Simulation summary

With r2SCAN, we obtain for Ga₃Al₃In₂P₆Sb₂ in Cm, #8 a shortest Al–neighbor distance in the first coordination shell of 2.348 Å and a longest Al bond length in the first coordination shell of 2.666 Å.
Calculations on Ru₂LiP in Cmcm, #63 with r2SCAN yield a theoretical energy band gap of 0.00 eV.
With PBEsol, we obtain for BaSrCuP2 in Cmc21 (-1% biaxial strain in the (001) plane) an average DOS within approximately ±0.2 eV of the Fermi level of 0.599 states/eV per atom, an energy relative to the unstrained structure of 1.448 meV/atom and an average in-plane stress (σ_xx + σ_yy)/2 (tensile > 0) of -0.838 GPa.
Calculations on HgZnSSe in P3m1, #156 (biaxially strained by -1.5% in the (101̄0) plane) with PBEsol (remark: doubtful: the gap is so narrow that the bands may be inverted) yield an average electron effective mass of 0.04 m_0.
With PET-OMat-S (machine-learned potential), we obtain for Ru₁₂Mo in Im3̄, #204 (biaxially strained by +0.75% in the (001) plane) an energy relative to the unstrained structure of 2.403 meV/atom and an average in-plane stress (σ_xx + σ_yy)/2 (tensile > 0) of 3.449 GPa.
Calculations on PtW₃ in Pm3̄n, #223 (using the Cr₃Pt cell parameters) with PBEsol yield an average DOS within approximately ±0.2 eV of the Fermi level of 0.638 states/eV per atom.
With PBEsol+D3(BJ)+U, we obtain for CdZnSeTe in Pmm2 an incompressibility of 56 GPa.
With PBEsol, we obtain for YBO2Se in Cmc21 (remark: without LO-TO splitting) a highest-frequency Γ mode without LO–TO splitting of 1470 cm-1.
Experiment gives unstrained MgGeO3 (C2/c) a volume of 10.88 Å³/atom (293 K, diffraction). With PBEsol, we obtain for MgGeO3 in R3 (-2.4% biaxial strain in the (0001) plane) an average volume per atom of 9.3 A^3/atom.
With PBEsol, we obtain for Co2Cu5Al in R-3m an E_form of 0.08 eV/atom.
With SG4, we obtain for Hf4Mo in R-3m (remark: without LO-TO splitting) a highest-frequency Γ mode without LO–TO splitting of 192 cm-1.
Calculations on BaKP in F4̄3m, #216 with LDA yield a hole effective mass (harmonic mean over directions) of 1.067 m_0, an arithmetic mean of the Voigt and Reuss shear moduli of 12.61 GPa, a VRH-averaged elastic modulus E of 33.51 GPa, a C11 of 59.51 GPa and a C12 of 19.11 GPa.
Calculations on Ru₂PbS₆ in P3̄1m, #162 with r2SCAN yield an average volume per atom of 18.9 A^3/atom.
Calculations on TiHf₂SiC₄ in P3m1, #156 (P3m1 ordering, 40% unlike pairs) with r2SCAN yield a total energy minus that of the P3m1 configuration in which 20% of pairs are unlike of -44.35 meV/atom.
With LDA, we obtain for WHfTe4 in Cm an average DOS within approximately ±0.2 eV of the Fermi level of 0.661 states/eV per atom.
Calculations on Ga₆InP₄As₃ in R3m, #160 with HLE17 yield a hole effective mass (harmonic mean over directions) of 0.218 m_0.